Calculated properties

| Formula | Space group | System | Method | Remark | Result | experiment |
|---|---|---|---|---|---|---|
| Mo1 S8 V2 W1 | P6̄m2 | - | rev-vdW-DF2 | - | mean density of states in a window of roughly ±0.4 eV centred on EF 0.321 states/eV per atom; spin polarization near the Fermi level -15.81 %; largest on-site spin moment 0.649 μ_B | - |
| Pt1 S6 Se2 Sn3 | Cm | pressure: 1 GPa | HSE06@PBE | - | computed energy gap 1.36 eV | - |
| Pt2 Si1 Ta1 | Pmc2₁ | under uniaxial strain of -0.75% in the [001] direction | PBE | - | volume 15.9 Å³ per atom | - |
| TaAs (tantalum arsenide) | I4₁md | - | PET-OMat-S (machine-learned potential) | - | volume 17.6 Å³ per atom | - |
| Al1 C1 Hf1 Nb1 | P3̄m1 | under uniaxial strain of +1.5% in the [0001] direction | PET-MAD-S 1.6 (machine-learned potential) | - | volume 15.5 Å³ per atom | - |
| Ba2SbI | P4/mmm | - | revPBE+D3(BJ) | - | volume 43.7 Å³ per atom | - |
| Nb2 O9 Te2 | Fdd2 | - | PBE | - | electron effective mass 1.14 mₑ | - |
| As1 Na1 Zn1 | P4/nmm | - | r²SCAN | - | computed minimum direct band gap 0.913 eV | - |
| Ti4Pd7Ge6 | Im-3m | - | PBE | - | mean density of states in a window of roughly ±0.4 eV centred on EF 0.853 states/eV per atom | - |
| C1 Ge2 Si1 | Pmm2 | - | WC | - | volume 16.2 Å³ per atom | - |
| IrSn2 | Fm-3m | at 4 GPa | SevenNet-l3i5 (machine-learned potential) | - | volume 21.5 Å³ per atom | IrSn2 (Fm-3m) at ambient pressure: volume = 21.22 Å³/atom (diffraction) |
| 1T-hafnium disulfide | P3̄m1 | -1% equibiaxial strain in (0001) | GW (G0W0@PBE) | - | computed energy gap 1.77 eV | unstrained HfS2 (P-3m1): band gap = 2.0 eV (indirect) |
| AlP (aluminum phosphide) | P6̄m2 | pressure: 2 GPa | rev-vdW-DF2 | - | theoretical density 2.920 g cm⁻³; mean NN distance 2.547 Å; closest interatomic contact involving aluminum 2.547 Å | AlP (cubic, F-43m) at ambient pressure: density = 2.4 g/cm³ (300 K) |
| La2 O6 Ru1 Ti1 | Fm3̄m | - | LDA | - | volume 11.7 Å³ per atom | - |
| C1 Nb2 Ti1 | P6₃/mmc | - | r2SCAN+rVV10 | doubtful: it includes the strain energy of another functional's geometry | formation enthalpy -0.36 eV atom⁻¹ | - |
| Ge3 N8 Si3 | R3 | -3.6% equibiaxial strain in (0001) | PBEsol | - | volume 10.0 Å³ per atom | - |